Simulation summary

| Formula | Symmetry | Method | Result | experiment |
|---|---|---|---|---|
| rhombohedral BiCsO6RaTe | R-3m | PBEsol | calculated minimum direct band gap 1.33 eV | - |
| monoclinic Gd4La2O9 | C2/m | HSE06 | calculated minimum direct band gap 5.43 eV | - |
| SiO2 | P6222 | HSE06 | calculated minimum direct band gap 7.70 eV | SiO2 (P42/mnm): optical gap = 8.75 eV (single crystal, 290 K, optical absorption threshold) |
| orthorhombic BeHgTe3Zn | Pmn21 | HSE06 | calculated minimum direct band gap 1.58 eV; calculated band-gap energy (incl. SOC) 1.42 eV | - |